{"formula": "Hg3PbTe4", "sg": "P-43m, No. 215", "case": "Bi_Pb, on 1 of 4 sublattice sites", "xc": "HSE06", "remark": "doubtful", "calculated largest gap near EF [eV]": 0.416, "calculated E_gap (HOMO-LUMO) [eV]": 0.000}
{"formula": "CsIO3", "sg": "Pmn21", "xc": "optB88-vdW", "calculated largest gap near EF [eV]": 3.160, "calculated E_gap (HOMO-LUMO) [eV]": 3.160, "experiment": "CsIO3 (R3m): band gap = 4.2 eV (powder)"}
{"formula": "TeAsI", "sg": "P21/m", "case": "neutral Te vacancy, 24-atom cell", "xc": "LDA", "calculated largest gap near EF [eV]": 0.923, "calculated E_gap (HOMO-LUMO) [eV]": 0.923}
{"formula": "Al3In3P5Sb", "sg": "Pm, No. 6", "case": "Sn_Al (site 3 of 3), on 1 of 6 sublattice sites", "xc": "HSE06", "remark": "doubtful", "calculated largest gap near EF [eV]": 0.454}
{"formula": "Al4In4P3As5", "sg": "Cm, No. 8", "case": "neutral In_Al (next to 4 As), 32-atom host supercell", "xc": "HSE06", "calculated largest gap near EF [eV]": 1.580, "calculated E_gap (HOMO-LUMO) [eV]": 1.580}
{"formula": "CaSiN2", "sg": "Pna21", "xc": "HSE06", "calculated largest gap near EF [eV]": 4.811, "calculated E_gap (HOMO-LUMO) [eV]": 4.811, "experiment": "CaSiN2 (orthorhombic, Pbca): optical gap = 4.16 eV (powder, diffuse reflection spectrum)"}
{"formula": "Fr2ThAt6", "sg": "Fm-3m", "case": "Cl substituting for At, 1 in 24", "xc": "r2SCAN+rVV10", "calculated largest gap near EF [eV]": 3.051, "calculated E_gap (HOMO-LUMO) [eV]": 3.051}
{"formula": "B3Si", "sg": "Imma, No. 74", "xc": "GW (G₀W₀@HSE06)", "calculated largest gap near EF [eV]": 2.308, "calculated E_gap (HOMO-LUMO) [eV]": 2.308, "experiment": "band gap = 2.0 eV (diffuse reflectance)"}
{"formula": "MnHf2Ba3O9", "sg": "P-3m1, No. 164", "case": "neutral Cu_i, 30-atom host supercell", "xc": "HSE06", "remark": "doubtful", "calculated largest gap near EF [eV]": 1.970}
{"formula": "Zn3CdS2Se2", "sg": "Cm, No. 8", "case": "In_Cd, on 1 of 4 sublattice sites", "xc": "HSE06", "calculated largest gap near EF [eV]": 2.007}
{"formula": "Cd2Rb2SSe2", "sg": "C2/m, No. 12", "case": "neutral S_Se, 28-atom host supercell", "xc": "LMBJ", "calculated largest gap near EF [eV]": 2.826, "calculated E_gap (HOMO-LUMO) [eV]": 2.826}
{"formula": "Cd2Zn4S5Se", "sg": "Cm", "case": "neutral Cd interstitial, 36-atom cell", "xc": "r²SCAN", "calculated largest gap near EF [eV]": 0.771, "calculated E_gap (HOMO-LUMO) [eV]": 0.129}
{"formula": "Hg5Cd2Te7", "sg": "I-4m2, No. 119", "case": "neutral V_Te (site 2 of 4), 28-atom host supercell", "xc": "r²SCAN", "calculated largest gap near EF [eV]": 0.479, "calculated E_gap (HOMO-LUMO) [eV]": 0.479}
{"formula": "In3GaAl3N7", "sg": "Cm", "case": "Cd substituting for In (site 1 of 3), 1 in 6", "xc": "r2SCAN+rVV10", "remark": "doubtful: the moment doesn't fit the electron count, so bands are partly filled on this k-mesh", "calculated largest gap near EF [eV]": 0.960, "calculated E_gap (HOMO-LUMO) [eV]": 0.000}
{"formula": "AgCr4AlS8", "sg": "F-43m", "case": "neutral Al-on-Cr antisite, 28-atom cell", "xc": "HISS", "remark": "not the ground state", "calculated largest gap near EF [eV]": 2.325, "calculated E_gap (HOMO-LUMO) [eV]": 2.325, "total magnetic moment per cell [μB]": 21, "maximum local spin moment [μB]": 3.011}
{"formula": "WCa2SrN4", "sg": "Pmn21, No. 31", "case": "neutral V_N (site 1 of 3), 32-atom host supercell", "xc": "HSE06", "calculated largest gap near EF [eV]": 1.736, "calculated E_gap (HOMO-LUMO) [eV]": 1.039, "total magnetic moment per cell [μB]": 1, "maximum local spin moment [μB]": 0.039}
{"formula": "gamma-TaNO", "case": "Na_Ta (next to 4 N and 2 O), on 1 of 16 sublattice sites", "xc": "HSE06", "calculated largest gap near EF [eV]": 2.451, "calculated E_gap (HOMO-LUMO) [eV]": 2.451, "experiment": "undoped TaNO (C2/m): optical gap = 2.15 eV (roughly, at an unstated temperature)"}
{"formula": "Al3Ga2In2N7", "sg": "R3m, No. 160", "case": "neutral V_In (site 1 of 2), 42-atom host supercell", "xc": "r2SCANh", "calculated largest gap near EF [eV]": 0.690, "calculated E_gap (HOMO-LUMO) [eV]": 0.690, "total magnetic moment per cell [μB]": 3, "maximum local spin moment [μB]": 0.624}
{"formula": "Zn3Hg2Te5", "sg": "Cm, No. 8", "case": "Al_Hg (site 1 of 2), on 1 of 6 sublattice sites", "xc": "LDA", "calculated largest gap near EF [eV]": 0.353, "calculated E_gap (HOMO-LUMO) [eV]": 0.000}
{"formula": "alpha-quartz SiO2", "sg": "P3221", "case": "Fe substituting for Si, 1 in 9", "xc": "HSE06", "remark": "doubtful", "calculated largest gap near EF [eV]": 2.300, "experiment": "undoped SiO2 (quartz, P3121): band gap = 9.0 eV (approximate)"}
{"formula": "Cs2HfBrI5", "sg": "I4mm", "case": "Cl substituting for Br, 1 in 4", "xc": "HSE06", "calculated largest gap near EF [eV]": 3.123, "calculated E_gap (HOMO-LUMO) [eV]": 3.123}
{"formula": "silver gallate", "sg": "Pna21, No. 33", "case": "Se_O (3-fold site), on 1 of 16 sublattice sites", "xc": "HSE06", "calculated largest gap near EF [eV]": 1.171, "calculated E_gap (HOMO-LUMO) [eV]": 1.171, "experiment": "undoped AgGaO2 (Pna21): band gap = 2.2 eV (powder)"}
{"formula": "Ag2BaSiSTe3", "sg": "P1, No. 1", "case": "O_S, on 1 of 4 sublattice sites", "xc": "HSE06", "calculated largest gap near EF [eV]": 1.426, "calculated E_gap (HOMO-LUMO) [eV]": 1.426}
{"formula": "Na2GeSe3", "sg": "P21/c", "case": "S substituting for Se (site 2 of 3), 1 in 12", "xc": "HSE06", "calculated largest gap near EF [eV]": 2.731, "calculated E_gap (HOMO-LUMO) [eV]": 2.731, "experiment": "undoped Na2GeSe3 (P21/c): band gap = 2.6 eV (absorption edge in optical transmission)"}
{"formula": "Cu2SiS3", "sg": "Fdd2, No. 43", "case": "O_S (site 3 of 3), on 1 of 12 sublattice sites", "xc": "HSE12", "calculated largest gap near EF [eV]": 2.581, "calculated E_gap (HOMO-LUMO) [eV]": 2.581, "experiment": "undoped Cu2SiS3 (phase not stated): band gap = 2.56 eV"}
{"formula": "InSc3Y2N6", "sg": "Pmm2, No. 25", "case": "neutral V_Sc (site 3 of 3), 24-atom host supercell", "xc": "HSE06", "remark": "doubtful: the moment doesn't fit the electron count, so bands are partly filled on this k-mesh", "calculated largest gap near EF [eV]": 1.190, "calculated E_gap (HOMO-LUMO) [eV]": 0.000, "total magnetic moment per cell [μB]": 1.749, "maximum local spin moment [μB]": 0.455}
{"formula": "indium(II) sulfide", "sg": "Pnnm, No. 58", "case": "I_S, on 1 of 16 sublattice sites", "xc": "HSE06", "calculated largest gap near EF [eV]": 1.513, "calculated E_gap (HOMO-LUMO) [eV]": 0.000, "experiment": "undoped InS (Pnnm): band gap = 1.9 eV (single crystal, 300 K, optical measurements)"}
{"formula": "Pb3O4", "sg": "Pbam", "case": "Sn substituting for Pb (site 1 of 2), 1 in 12", "xc": "HISS", "calculated largest gap near EF [eV]": 2.401, "calculated E_gap (HOMO-LUMO) [eV]": 2.401, "experiment": "undoped Pb3O4 (P42/mbc): band gap = 2.1 eV (powder, optical)"}
{"formula": "PbLaSbO6", "sg": "P312, No. 149", "case": "neutral Cu_i, 27-atom host supercell", "xc": "HSE06", "remark": "doubtful", "calculated largest gap near EF [eV]": 1.304}
{"formula": "γ-H4NI", "xc": "r²SCAN", "calculated largest gap near EF [eV]": 4.318, "calculated E_gap (HOMO-LUMO) [eV]": 4.318}
{"formula": "Sr2SnS3Se", "sg": "Ama2", "case": "neutral Se vacancy, 28-atom cell", "xc": "LC-ωPBE", "calculated largest gap near EF [eV]": 7.410, "calculated E_gap (HOMO-LUMO) [eV]": 7.410}
{"formula": "PtK2Te2", "sg": "C2/m, No. 12", "xc": "B1WC", "calculated largest gap near EF [eV]": 1.628, "calculated E_gap (HOMO-LUMO) [eV]": 1.628}